First-principles data

Compound & Space group & observed & Functional & Result \\
\hline
C3 Ga3 Sc2 V4 & C2/c, monoclinic & - & r2SCAN meta-GGA & m(Sc) 0.05 Bohr magnetons \\
Cr2V4O13 & P21/c & - & r²SCAN+U & energy above the convex hull 0.0 meV/atom; theoretical density 3.13 g/cc \\
strontium orthostannate & P4$_2$/ncm, tetragonal & Sr2SnO4 (I4/mmm): bulk modulus = 122 GPa (powder, synchrotron XRD in a diamond anvil cell) & r2SCAN meta-GGA & ∂E$_g$/∂p 70.8 meV/GPa; calculated volume deformation potential of the band gap a$_V$ -8.66 eV; calculated volume deformation potential of the minimum direct band gap -8.66 eV; bulk modulus B 122 GPa \\
As1 C1 Hf1 Ti1 & P$\bar{3}$m1, trigonal & - & r2SCAN meta-GGA & imaginary part of the dielectric constant due to interband transitions at 0.5 eV 23; imaginary part of the dielectric constant due to interband transitions at 0.75 eV 12; imaginary part of the dielectric constant due to interband transitions at 1 eV 13; imaginary part of the dielectric constant due to interband transitions at 1.25 eV 15; imaginary part of the dielectric constant due to interband transitions at 1.5 eV 16; imaginary part of the dielectric constant due to interband transitions at 2 eV 15 \\